ZnIn4ON4 in Cmc2_1
functional: r2SCAN+rVV10
density: 6.73 g/cm³
energy above competing phases: 26 meV/atom
cohesive energy: 3.86 eV/atom

ScBeCH in R-3m
functional: rev-vdW-DF2
formation energy: -0.56 eV per atom

Ag2InBTe4 in I-4
functional: DFT (r2SCAN)
shear modulus: 18 GPa
Young's modulus: 48 GPa

YReCo in Imma
functional: a learned potential, Reuss's bound at 300 K, on a structure that the potential relaxed and DFT didn't
Reuss bulk modulus at 300 K by a learned potential: 140.2 GPa

BaP2O6 in P-31m
functional: DFT (r2SCAN)
formation energy: -2.47 eV per atom

Na3TaNb2O6 in P-6m2
functional: hybrid DFT (HSE06)
calculated band gap: 2.04 eV

ScHfB4 in Pmma
functional: DFT-PBEsol
resistivity at 300 K: 9.4 μΩ cm

KNaMo2O4 in P6_3/mmc
functional: r2SCAN+U
largest atomic moment: 1.77 μB
magnetisation: 0.00 T
lead of parallel spins over the best other order: -82 meV per magnetic atom

CsCl-type RuAl
functional: DFT (r2SCAN)
root-mean-square Fermi velocity: 6.50 10⁵ m/s

ZrTiO4 in P21, (111) surface
functional: r2SCAN+rVV10
surface energy: 1.45 J/m²

NiO2 in Fd-3m
functional: r2SCAN+U, from the elastic constants
longitudinal sound speed of a polycrystal: 6.62 km/s
shear sound speed of a polycrystal: 3.81 km/s
Debye temperature from the elastic constants: 581 K

Cu2HgTiTe4 in P-42m
functional: DFT (r2SCAN)
volume: 29.2 Å³ per atom

Bi2O2(TeO3) in C2/c
functional: r2SCAN+rVV10
remark: without LO-TO splitting
highest zone-center phonon frequency: 766 cm⁻¹
lab value: Bi2O2(TeO3) (Aem2): highest zone-centre phonon 762 cm⁻¹ (nanostructure, 20 nm, Raman)

FeNi3B2 in Fmm2
functional: revTPSS
net magnetic moment: 0.00 μB per atom

AgInMo2O8 in P2/c, temperature: 300
functional: hybrid DFT (HSE06)
lattice thermal conductivity in its best direction at 300 K by the Boltzmann equation in HSE06: 2.35 W/(m K)
mean lattice thermal conductivity with one isotope of each element at 300 K by the Boltzmann equation in HSE06: 1.49 W/(m K)
share of the heat-carrying phonons' scattering that is by four-phonon collisions at 300 K by the Boltzmann equation in HSE06: 10.9 %
free path beyond which half of the heat is carried at 300 K by the Boltzmann equation in HSE06: 3.9 nm
lattice thermal conductivity along a at 300 K by the Boltzmann equation in HSE06: 0.95 W/(m K)
lattice thermal conductivity along b at 300 K by the Boltzmann equation in HSE06: 1.14 W/(m K)

LiTiO(PO4) in Pnma
functional: r2SCAN+rVV10
density: 3.26 g/cm³
energy above competing phases: -16 meV/atom
cohesive energy: 5.92 eV/atom

Rb2CdZn2GeTe6(111) surface in P2_12_12_1
functional: DFT (r2SCAN)
remark: perhaps lowered by a distortion
surface energy: 0.17 J/m²

CuBe2BS4 in I-42m, temperature: 300
functional: Boltzmann equation in r2SCAN
mean lattice thermal conductivity in r2SCAN at 300 K: 21.7 W/(m K)
lattice thermal conductivity in its worst direction at 300 K by the Boltzmann equation in r2SCAN: 21.33 W/(m K)
ratio of the best direction's lattice thermal conductivity to the worst's at 300 K by the Boltzmann equation in r2SCAN: 1.06
mean width of the phonons, as a share of their frequency, at 300 K by the Boltzmann equation in r2SCAN: 0.83 %
share of the lattice thermal conductivity that is tunnelling between modes at 300 K by the Boltzmann equation in r2SCAN: 0.87 %

Zn4SbPI2 in I-42m, (102) surface
functional: r2SCAN+rVV10
surface energy: 0.47 J/m²

NaMgAlAs2 in P2/m
functional: DFT (r2SCAN)
bulk modulus: 41 GPa

full-Heusler Fe2TiGe
functional: r2SCAN+rVV10
bulk modulus: 238 GPa

YNi4B in P6/mmm
functional: DFT-PBEsol
net magnetic moment: 0.00 μB per atom

CsSnBi(102) surface in Pnma
functional: DFT (r2SCAN)
surface energy: 0.14 J/m²

double perovskite Ba2MnWO6
functional: r2SCAN+U
net magnetic moment: 0.00 μB per atom

Al4C2SeS in I-4, (112) surface
functional: DFT (r2SCAN)
surface energy: 1.44 J/m²

HfMoO4 in C2/m
functional: r2SCAN+U
density: 7.72 g/cm³
energy above competing phases: 56 meV/atom

vacancy-ordered double perovskite K2TiCl6
functional: r2SCAN+U+rVV10
volume: 25.3 Å³ per atom
lab value: volume 26.08 Å³/atom (diffraction)

NiZn2 in Cmcm
functional: DFT (r2SCAN)
volume: 12.2 Å³ per atom

LiNi6O7 in R-3, double counting: following, bands: r2scan, kelvin: 600
functional: r2SCAN+DMFT at 600 K, paramagnetic, with an assumed rate for phonons
resistivity at 600 K by DMFT: 359 μΩ cm

In7As3Te6 in F222
functional: hybrid DFT (HSE06)
formation energy: -0.40 eV per atom

Ta3Al in Pm-3n
functional: DFT (r2SCAN)
volume: 17.4 Å³ per atom

CdV4O11 in C2/m
functional: DFT (r2SCAN)
net magnetic moment: 0.00 μB per atom